DFT results

When pyrochlore Sc2Si2O7 (Fd-3m) is calculated with PBEsol, the absorption edge at α = 10 μm⁻¹ is 4.731 eV, the reflectivity at 589 nm is 13.89 %, the n at 589 nm is 2.188, the extinction coefficient at 589 nm is 0.000 and the n at 193 nm is 2.438. Experimentally, Sc2Si2O7 (C2/m) has a refractive index of 1.803 (at 589 nm, greatest principal value).

We ran PBEsol on the GaAl2BP4(11-20) surface (P3m1) (7.4 Å thick film) and found that its ionization potential (IP) is 5.41 eV.

We ran r2SCAN on PdCuAsO (P4/nmm) (remark: doubtful) and found that its formation energy is -0.36 eV/atom.

When the neutral H interstitial (H(i)) in Pd4Ge (Cmmm) (periodic cell with 30 atoms) is calculated with LDA, the density of states within about 0.4 eV of the Fermi energy is 0.473 states/eV per atom.

We ran r2SCAN on ZrTiN2 (P3m1) and found that its lattice parameter a is 3.131 Å and its c-axis lattice parameter is 15.28 Å.

We ran r2SCAN on a neutral Mn vacancy (site 2 of 2) in LiMnPO5 (P-1) (32-atom cell) (remark: doubtful) and found that its max. atomic spin moment ms is 2.505 Bohr magnetons.

We ran r2SCAN on a neutral B interstitial in Zr3Ti3Ge2P (P-62m) (27-atom cell, from the pure elements) and found that its formation enthalpy is 1.12 eV.

We ran r2SCAN on a film, in (11-20) orientation, of WTi2VC4 (roughly 8 angstroms thick) and found that its E_vac − EF is 4.09 eV.

When the LaSbO4(001) surface (I4_1/a) (8.7 Å thick film) is calculated with PBEsol, the EA is 4.36 eV.

We ran r²SCAN+D3(BJ)-ATM on the La2ScInO6(010) surface (P2_1/c) (8.5 Å thick film) and found that its surface energy γ is 1.43 J/m².

We ran PBEsol on BeZn3Se4 (P-43m) and found that its calculated electronic band gap is 1.86 eV.

We ran B3PW91 on Fe substituting for Li (FeLi) (site 1 of 2) in hexagonal LiO (1 in every 36 substituted) and found that its calculated maximum gap around the Fermi energy is 1.178 eV, its calculated highest occupied to lowest unoccupied eigenvalue gap is 0.954 eV, its total spin magnetic moment of the cell is 1 Bohr magnetons and its max. atomic spin moment ms is 0.736 Bohr magnetons. When undoped LiO (P63/mmc) is measured, the optical gap is 3.0 eV (powder, 295 K, UV/Vis diffuse reflectance).